* Sn3P2 (Pn-3m): DFT (PBEsol) volume 27.6 Å³ per atom
* calcite-type VBO3: DFT-LDA calculated band gap 0.00 eV
* Ruddlesden–Popper Sr3Co2O5Cl2, uniaxial strain ∥ [110]: +1.5%: DFT-LDA (remark: doubtful) net moment 0.30 μB per atom
* EuGa4 (I4/mmm), +1.5% biaxial strain in the (001) plane: DFT (PBE) net moment 1.37 μB per atom [expt.: unstrained EuGa4 (BaAl4-type tetragonal, I4/mmm): saturation moment per atom = 1.4 μB (single crystal, in a saturating field, 2 K, isothermal magnetisation)]